formula & symmetry & case & functional & result & measured \\
\hline
CaGa2 & P63/mmc & - & DFT (r2SCAN) & theoretical density 4.726 g/cm3; average nearest-neighbor distance 2.758 Å; a 4.445 Å; c-axis lattice parameter 7.372 Å; mean Ga-site bond distance (CN = 10) 3.000 Å & a = 4.471, c = 7.392 Å (Guinier powder XRD) \\
Au & Fm-3m & - & DFT (r2SCAN) & density of states N(E) averaged over approximately E$_{F}$ ± 0.2 eV 0.263 states/eV per atom; average Fermi velocity 14.49 10⁵ m/s & - \\
orthorhombic Sc$_{3}$TaO$_{7}$ & C222$_{1}$ & - & revTPSS & calculated min. direct gap 3.583 eV & - \\
rhombohedral HfCo$_{3}$ & R$\bar{3}$m & - & PET-OMat-S (machine-learned potential) & ΔH$_{f}$ -0.22 eV/atom & - \\
cubic LiCdF$_{3}$ & Pm$\bar{3}$m & - & PET-MAD-S 1.6 (machine-learned potential) & K$_{0}$ 98 GPa & - \\
orthorhombic NbTi$_{3}$Si$_{2}$Ge$_{2}$ & Pmmm & - & MACE-MPA-0 (machine-learned potential) & K$_{0}$ 135 GPa & - \\
Ti2CoAuP2 & Pmn21 & on the lattice of Mn2CoAuP2 & r²SCAN+rVV10 & density of states N(E) averaged over approximately E$_{F}$ ± 0.4 eV 0.739 states/eV per atom & - \\
2H delafossite CuInO$_{2}$ & - & +1% strain applied along the [0001] axis & PET-OMAD-S (machine-learned potential) & E(ε) − E(0) 1.088 meV atom⁻¹; uniaxial stress (+ tensile, − compressive) 2.538 GPa & - \\
orthorhombic ordered W$_{0.5}$Mo$_{0.5}$ & Cmmm & biaxial ε$_{∥}$ = -1.5%, (010) plane & DFT (PBE) & density of states N(E) averaged over approximately E$_{F}$ ± 0.2 eV 0.529 states/eV per atom; average Fermi velocity 7.537 10⁵ m/s; mean biaxial stress (tension positive) -7.618 GPa & - \\
CdPt3 & Pm-3m & - & r²SCAN+rVV10 & density of states N(E) averaged over approximately E$_{F}$ ± 0.2 eV 0.882 states/eV per atom; average Fermi velocity 4.516 10⁵ m/s; G$_{H}$ 60.84 GPa; E$_{Hill}$ 167.2 GPa; C$_{11}$ 273.1 GPa; C$_{12}$ 195.0 GPa & - \\
SiC & P3m1 & - & PBE0 & calculated band-gap energy 3.43 eV & SiC (4H, P63mc): band gap = 3.26 eV (below 5 K) \\
orthorhombic PbFe$_{2}$OS$_{2}$ & Pmmn & in the BaFe$_{2}$OS$_{2}$ lattice & DFT (PBEsol) & average nearest-neighbor distance 2.152 Å; mean Pb-site bond distance (CN = 2) 2.460 Å & - \\
trigonal CdZn$_{5}$S$_{5}$Se & P3m1 & biaxial ε$_{∥}$ = -2%, (11$\bar{2}$0) plane & MACE-MPA-0 (machine-learned potential) & E(ε) − E(0) 6.075 meV atom⁻¹; mean biaxial stress (tension positive) -2.223 GPa & - \\
orthorhombic PtSi & Pnma & biaxial ε$_{∥}$ = -1%, (001) plane & DFT (PBEsol) & a 5.529 Å; b lattice parameter 3.571 Å; c-axis lattice parameter 5.972 Å; theoretical density 12.57 g/cm3; average nearest-neighbor distance 2.417 Å; minimum first-shell distance around Pt 2.417 Å & PtSi (Pnma): a = 5.577 Å (diffraction, on the paper's own axes); unstrained PtSi (MnP type, Pnma): density = 12.394 g/cm³ (X-ray density) \\
monoclinic YTaO$_{4}$ & P2$_{1}$/c & - & SevenNet-0 (machine-learned potential) & ΔH$_{f}$ -3.28 eV/atom & YTaO4 (M' monoclinic, P2/c): formation enthalpy = -2067 kJ/mol, or -3.571 eV/atom (powder, 298 K, oxide melt solution calorimetry with literature oxide enthalpies) \\
TiCu & P3m1 & - & DFT (PBEsol) & mean atomic volume 13.9 Å3/atom & TiCu (P4/mmm): volume = 14.08 Å³/atom (diffraction) \\
tetragonal K$_{2}$MgF$_{2}$Cl$_{2}$ & I4/mmm & - & DFT (PBEsol) & calculated band-gap energy 5.05 eV & - \\
Ga3AlPAs3 & Pm & - & SevenNet-0 (machine-learned potential) & ΔH$_{f}$ -0.41 eV/atom & - \\
cubic MoAl$_{12}$ & Im$\bar{3}$ & -2% strain applied along the [111] axis & DFT (PBEsol) & density of states N(E) averaged over approximately E$_{F}$ ± 0.4 eV 0.317 states/eV per atom; E(ε) − E(0) 2.705 meV atom⁻¹; uniaxial stress (+ tensile, − compressive) -2.600 GPa & - \\
CuAu-ordered InGaP2 & P-4m2 & - & DFT (PBEsol) & ΔH$_{f}$ -0.29 eV/atom & - \\
rhombohedral LiErSe$_{2}$ & R$\bar{3}$m & biaxial ε$_{∥}$ = -1.2%, (0001) plane & DFT (r2SCAN) & magnetization M 0.75 μB per atom & - \\
monoclinic LiSbS$_{2}$ & C2/c & biaxial ε$_{∥}$ = -1%, (100) plane & MACE-MPA-0 (machine-learned potential) & mean atomic volume 21.3 Å3/atom & - \\
TaRe3S4Te4 & R3m & - & PET-MAD-S 1.6 (machine-learned potential) & ΔH$_{f}$ -0.58 eV/atom & - \\
HfZrSeSTe2 & - & sheet & DFT (r2SCAN) & work function Φ 5.03 eV & - \\